Computed values

Within AM05, CsCl-type MgPd in Pm$\bar{3}$m (+2% axial strain in the [001] direction) is found to have a calculated E$_{g}$ of 0.00 eV.
Within DFT (PBE), barium zirconium silicate (BaZrSi$_{3}$O$_{9}$) in P$\bar{6}$c2 (-4.5% biaxial strain parallel to (0001)) is found to have a V/N of 13.9 Å^3/atom.
In experiments on PbS0.5Se0.5 (alloy, Fm-3m) at ambient pressure, the band gap is 0.33 eV (300 K). Pb$_{2}$SSe in R$\bar{3}$m (P = 0.5 GPa) was studied in rev-vdW-DF2, where its calculated direct gap E$_{g}$,dir equals 0.335 eV.
LaZnSbSe in P4/nmm was studied in DFT (PBE), where its density equals 6.321 g/cm^3, its nearest-neighbor distance averaged over all atoms equals 2.871 Å, its a equals 4.916 Å, its cell length c equals 8.804 Å and its average of the 4 shortest interatomic distances from the Se site equals 2.958 Å.
Hf$_{5}$C$_{4}$N in R$\bar{3}$m (+2.4% biaxial strain parallel to (0001)) was studied in DFT (r2SCAN), where its DOS near E$_{F}$ (about ±0.2 eV) equals 0.135 states/eV per atom and its mean in-plane normal stress in the tension-positive convention equals 12.89 GPa.
AgBiTeCl2 in Cmcm was studied in r2SCAN+rVV10, where its calculated E$_{g}$ equals 1.90 eV.
Hg$_{6}$STe$_{5}$ in P$\bar{4}$m2 was studied in DFT (r2SCAN), where its V/N equals 33.9 Å^3/atom.
Within PET-OMat-S (machine-learned potential), hafnium tungsten carbide (Hf$_{3}$W$_{3}$C$_{5}$) in Cm (under biaxial strain of +1.5% in the (001) plane, other dimensions fixed) is found to have a strain energy E$_{s}$ of 9.664 meV atom⁻¹ and a mean in-plane normal stress in the tension-positive convention of 8.254 GPa.
As measured, CdS (wurtzite, zincblende) has a static permittivity of 8.9 (300 K). Within DFT (r2SCAN), cadmium sulfide (CdS) in P6$_{3}$mc is found to have a static dielectric constant of 9.0.
GeSi$_{2}$N$_{4}$ in Pm (-2% biaxial strain parallel to (001)) was studied in DFT (PBE), where its V/N equals 11.1 Å^3/atom.
Within SevenNet-l3i5 (machine-learned potential), lithium copper fluoride (Li$_{4}$CuF$_{5}$) in I4/mmm is found to have a heat of formation of -2.52 eV atom⁻¹.
Within LDA (VWN), intermetallic LiIr in P$\bar{6}$m2 ([0001], [11$\bar{2}$0] shear strain component = +2.25%) is found to have a DOS near E$_{F}$ (about ±0.2 eV) of 0.629 states/eV per atom.